Al3CoO6 (R-3)
functional: r2SCAN+U
G: 163 GPa
Young's modulus E: 404 GPa

LiH (P63/mmc)
functional: DFT (PBE)
G: 21 GPa
Young's modulus E: 51 GPa
observed: LiH (Fm-3m): shear modulus 35.9 GPa (polycrystal, 298 K, 6Li isotope, ultrasound), Young's modulus 77.6 GPa (powder, ultrasonic pulse-echo)

paraguanajuatite (Bi2Se3)
functional: r2SCAN+rVV10
G: 20 GPa
Young's modulus E: 51 GPa
observed: Bi2Se3 (R-3m): Young's modulus 58.6 GPa (film, polycrystalline, (00l)-textured, nanoindentation)

MnVB (Cmcm)
functional: DFT (PBE)
G: 157 GPa
Young's modulus E: 390 GPa

Ba2Zr3O8 (C2/m)
functional: r2SCAN meta-GGA
G: 41 GPa
Young's modulus E: 108 GPa

In2K (Imma)
functional: r2SCAN meta-GGA
G: 12 GPa
Young's modulus E: 32 GPa

VCoBe2 (I4/mmm)
functional: r2SCAN meta-GGA
G: 68 GPa
Young's modulus E: 179 GPa

LuNi4Cd (F-43m)
functional: r2SCAN meta-GGA
G: 73 GPa
Young's modulus E: 189 GPa

Pd3Ga2 (Pnma)
functional: DFT (PBE)
G: 34.2 GPa
Young's modulus E: 93 GPa

Ti4SnB2Te (P-6m2), no spin
functional: r2SCAN meta-GGA
G: 85 GPa
Young's modulus E: 208 GPa

LiAlH4 (P-42c)
functional: r2SCAN meta-GGA
G: 4 GPa
Young's modulus E: 9 GPa

Pb4TlSbO6 (Cmm2)
functional: r2SCAN+rVV10
G: 13 GPa
Young's modulus E: 35 GPa